Calculations on germanium disulfide (GeS2) (Fdd2, No. 43) (+3% [001]/[010] shear strain) with GGA-PBEsol yield a static dielectric constant of 7.0.

With GGA-PBEsol, we obtain for Sr2TiPbO6 (C2/m) a static dielectric constant of 45.4.

When unstrained AlN (phase not stated) is measured, the static permittivity is 8.5 (ceramic, solid-phase sintered). With r²SCAN, we obtain for rock-salt aluminum nitride (-1.2% isotropic strain within the (001) plane) a static dielectric constant of 17.4.

Calculations on MoMg3As4 (Pmn21, No. 31) with GGA-PBEsol (remark: doubtful) yield a static dielectric constant of 23.2.

As measured, BaCl2 (Pnma) has a static permittivity of 9.81 (298 K). With GGA-PBEsol, we obtain for barium chloride (BaCl2) (P-62m, No. 189) a static dielectric constant of 11.6.

With GGA-PBEsol, we obtain for Li2MgSiTe4 (I-42m, No. 121) (uniaxially strained by +2% along [100], zero transverse strain) a static dielectric constant of 8.7.

Calculations on Al4P2AsSb (Amm2, No. 38) with N12 (remark: doubtful) yield a static dielectric constant of 11.0.

In the lab, unstrained SrHfO3 (orthorhombic perovskite, Pnma) shows a static permittivity of 26.2 (300 K, parallel-plate capacitance). Calculations on tetragonal SrHfO3 (I4/mcm) (+4.5% biaxial strain in the (100) plane) with GGA-PBEsol (remark: doubtful: two programs disagree under PBEsol) yield a static dielectric constant of 104.7.

Experiment gives unstrained CaWO4 (I41/a) a static permittivity of 10.7 (powder, microwave permittivity measurement). With r²SCAN, we obtain for calcium tungstate (CaWO4) (I41/a, No. 88) (+1.5% (001) biaxial strain, out-of-plane dimension fixed) a static dielectric constant of 10.6.

Calculations on ordered Mg0.5Cd0.5Se (Cm, No. 8) (at 1 GPa) with GGA-PBEsol yield a static dielectric constant of 8.6.

In experiments on B (β-B, R-3m), the static permittivity is 13 (at 0.5 MHz). Calculations on α-B (R-3m) with GGA-PBEsol yield a static dielectric constant of 9.6.

With GGA-PBEsol, we obtain for MoY6O12 (R-3, No. 148) (ε_[11-20] = -1.5%, uniaxial) a static dielectric constant of 26.3.

When CaGeO3 (perovskite, Pnma) is measured, the static permittivity is 25 (approximate, decompressed high-pressure phase, infrared reflectivity). With r²SCAN, we obtain for calcium metagermanate (CaGeO3) (Pm-3m, No. 221) (constrained to the CaSiO3 lattice) a static dielectric constant of 17.6.

Calculations on CdBa2F6 (P-3m1, No. 164) (constrained to the Ba2MgF6 lattice) with GGA-PBEsol yield a static dielectric constant of 14.1.

With r²SCAN, we obtain for Ca2HgF6 (Immm) (+2.4% biaxial strain in the (001) plane) a static dielectric constant of 9.1.

With GGA-PBEsol, we obtain for Ga2Zn2O5 (R3m, No. 160) (remark: doubtful) a static dielectric constant of 13.0.

With GGA-PBEsol, we obtain for TiPbF6 (Fm-3m, No. 225) (ε_[001] = +1.5%, uniaxial) a static dielectric constant of 15.3.

With GGA-PBEsol, we obtain for barium aluminum niobate (Ba2AlNbO6) (P4/mmm, No. 123) (remark: doubtful) a static dielectric constant of 226.7.

With GGA-PBEsol, we obtain for scheelite scandium vanadate a static dielectric constant of 23.1.

Calculations on Pt2Ti2GeSi (R3m, No. 160) with r²SCAN yield a static dielectric constant of 22.0.

With r²SCAN, we obtain for InAgCsFrCl6 (F-43m, No. 216) a static dielectric constant of 8.4.

With GGA-PBEsol, we obtain for Al4CdAs4S (R3m, No. 160) (+1% isotropic strain within the (10-10) plane) (remark: doubtful) a static dielectric constant of 11.5.

With GGA-PBEsol, we obtain for AlBN2 (R3m) a static dielectric constant of 9.9.

With GGA-PBEsol, we obtain for BiCdKCl6 (P312, No. 149) a static dielectric constant of 8.8.